compound  symmetry  case  functional  mean atomic volume [Å^3/atom]  measured
C18H4Cl4N4S4  P-1  pressure: 0.5 GPa  r2SCAN+D3(BJ)  13.0  C18H4Cl4N4S4 (P-1) at ambient pressure: volume 13.47 Å³/atom (93 K, diffraction)